{"compound": "chalcopyrite copper aluminum sulfide", "system": "antimony incorporated on the copper sublattice, 1 out of 10", "method": "CAM-B3LYP", "calculated largest energy gap near the Fermi level [eV]": 4.564, "calculated energy of the lowest unoccupied state relative to the highest occupied state [eV]": 4.564, "experimental value": "undoped CuAlS2 (I-42d): band gap 3.5 eV (optical absorption and thermoreflectance)"}
{"compound": "Nb2Rh2InSb (niobium rhodium indium antimonide)", "space_group": "I-42d", "method": "rVV10", "calculated band gap [eV]": 0.24}
{"compound": "Zr-Ag compound ZrAg2", "space_group": "I4/mmm", "method": "HSE06 hybrid DFT", "calculated band gap [eV]": 0.00}
{"compound": "SrAg2Si2", "space_group": "I4/mmm", "system": "neutral Ag-on-Si antisite, 25-atom cell", "method": "DFT-LDA", "D(E) averaged from about 0.4 eV below to about 0.4 eV above E_F [states/eV per atom]": 0.326}
{"compound": "Zr-Ni-Cu-Al compound ZrNiCuAl", "space_group": "P-6m2", "system": "(11-20) facet, slab thickness = 4.1 Å", "method": "MACE-MPA-0 (machine-learned potential)", "γ_surf [J/m2]": 1.77}
{"compound": "W-Ir-Co compound W2Ir3Co3", "space_group": "P-6m2", "method": "r2SCAN meta-GGA", "D(E) averaged from about 0.4 eV below to about 0.4 eV above E_F [states/eV per atom]": 0.542, "spin polarization near the Fermi level [%]": -5.83, "maximum site-projected spin moment [μ_B]": 1.308}
{"compound": "Pt-Ni-Cu compound Pt2NiCu3", "system": "(001) slab, ≈11-Å-thick layer, indices in the ordered crystal's lattice basis", "method": "PBEsol+DMFT", "maximum PM-phase persistent d-shell moment [μ_B]": 0.467, "maximum instantaneous local moment of a d shell [μ_B]": 1.034, "quasiparticle mass enhancement 1/Z": 1.677}
{"compound": "Ca2Ga2O5 (calcium gallium oxide)", "space_group": "Ima2", "system": "sulfur incorporated on the oxygen sublattice (6-fold site), 1 out of 20", "method": "r2SCAN meta-GGA", "calculated largest energy gap near the Fermi level [eV]": 2.479, "calculated energy of the lowest unoccupied state relative to the highest occupied state [eV]": 2.479}
{"compound": "LaAuZn2Si (lanthanum gold zinc silicide)", "space_group": "Imm2", "system": "(100) facet, slab thickness = 12.7 Å", "method": "WC", "E_vac − E_F [eV]": 3.46}
{"compound": "BaAgGaGe2 (barium silver gallium germanide)", "space_group": "I-4m2", "system": "(100) facet, slab thickness = 9.2 Å", "method": "DFT-LDA", "E_vac − E_F [eV]": 3.46}
{"compound": "In8P3As5", "space_group": "R3m", "system": "neutral vacancy on the arsenic sublattice (site 5 of 5), simulation box of 48 atoms", "method": "r2SCAN meta-GGA", "average displacement of first-nearest-neighbor atoms away from the defect site [Å]": -0.344, "maximum displacement of a host atom from its unrelaxed position [Å]": 0.380}
{"compound": "TiMoS2Te2", "space_group": "P-6m2", "system": "antimony incorporated on the molybdenum sublattice, 1 out of 4", "method": "rev-vdW-DF2", "D(E) averaged from about 0.4 eV below to about 0.4 eV above E_F [states/eV per atom]": 0.595}
{"compound": "WMo3Se6Te2", "space_group": "Pm", "method": "HSE06 hybrid DFT", "calculated largest energy gap near the Fermi level [eV]": 1.084, "calculated energy of the lowest unoccupied state relative to the highest occupied state [eV]": 1.084}
{"compound": "Ac3O4I", "space_group": "P4/mmm", "system": "neutral native oxygen interstitial, 32-atom supercell, elemental reference states", "method": "HSE06 hybrid DFT", "remark": "doubtful: it includes the strain energy of another functional's geometry", "energy of formation [eV]": 0.61}
{"compound": "MgZnO2 (magnesium zinc oxide)", "space_group": "Pmc2_1", "method": "r2SCAN meta-GGA", "cell length a [Å]": 3.263, "lattice parameter b [Å]": 5.615, "lattice parameter c [Å]": 5.161}
{"compound": "CaTiSb2 (calcium titanium antimonide)", "space_group": "R3m", "system": "lutetium incorporated on the calcium sublattice, 1 out of 7", "method": "r2SCAN meta-GGA", "substitution energy [eV]": 0.30}